Simulation summary

formula  space group  case  experiment  method  remark  result
S1 Sn1  -  atomically thin sheet  -  HSE06@PBE  -  ionization potential 4.59 eV
LiCd  P-6m2  -  -  DFT (PBEsol)  -  calculated band gap 0.00 eV
Al1 N2 Sc1  P4/mmm, tetragonal  biaxially strained by -1% in the (110) plane  -  GW (G0W0 from PBE)  -  calculated smallest direct gap 1.659 eV
HfO2  P42/nmc  -  HfO2 (phase not stated): band gap 5.93 eV  LDA+U  -  calculated band gap 4.60 eV
GeSi4C5  I-4m2  +2.4% biaxial strain in the (001) plane  -  DFT (PBE)  -  calculated smallest direct gap 1.393 eV
pyrite TiO2  -  -  TiO2 (phase not stated): Poisson's ratio 0.28 (polycrystal, 298 K), longitudinal speed of sound 9.26 km/s (298 K), Debye temperature 778 K (calorimetric); TiO2 (rutile, P42/mnm): transverse speed of sound 5.15 km/s (polycrystal)  DFT (PBEsol)  -  Poisson's ratio (Hill average) 0.319; longitudinal speed of sound in a polycrystal 9.308 km/s; transverse speed of sound in a polycrystal 4.794 km/s; elastic Debye temperature 754.7 K
Au6 Cd1 Se6 Zr1  R3, rhombohedral  biaxially strained by +1.5% in the (0001) plane  -  hybrid DFT (HSE06)  -  calculated smallest direct gap 1.385 eV
Ca1 O3 Sr2  P-3m1, trigonal  -  -  SevenNet-0 (machine-learned potential)  -  formation energy -2.81 eV/atom
Cu1 I1  P4/nmm, tetragonal  uniaxial strain ε = -2% along [110]  unstrained Cu1 I1 (F-43m): volume 29.08 Å³/atom (diffraction)  PBE+D3(BJ)  -  volume 25.5 Å³/atom
Co1 Rh2  Fm-3m, cubic  -  -  DFT (PBEsol)  -  volume 14.6 Å³/atom
Au2 P2 Y1  I4/mmm, tetragonal  -  -  DFT (PBEsol)  -  calculated band gap 0.00 eV
N1 Nb1  Fm-3m, cubic  lattice parameters set to ZrN values  unstrained N1 Nb1 (Fm-3m): shear modulus 165 GPa (Voigt average of elastic constants measured by neutron scattering), Young's modulus 400 GPa (sound velocity), C11 608 GPa (295 K, neutron scattering), C12 134 GPa (295 K, neutron scattering)  DFT (PBEsol)  -  density of states within about 0.2 eV of the Fermi level 0.526 states/eV per atom; mean Fermi velocity 7.787 10⁵ m/s; shear modulus (Hill average) 92.13 GPa; Young's modulus (Hill average) 238.0 GPa; elastic constant C11 380.2 GPa; elastic constant C12 95.80 GPa
Ti2NbGe6  C222  -  -  PET-OMat-S (machine-learned potential)  -  bulk modulus 122 GPa
O6 Pb2 Sn1 Ti1  I4mm, tetragonal  pressurized to 1.5 GPa  -  DFT (PBE)  doubtful  electron effective mass 0.66 m_e
alpha-GeSe  Pnma, orthorhombic  -  -  rev-vdW-DF2  -  energy relative to the rocksalt structure 0.13 meV/atom
Fe1 O3 S1 Sc2  P-6m2, hexagonal  -  -  DFT (PBE)  doubtful: it includes the strain energy of another functional's geometry  formation energy -2.29 eV/atom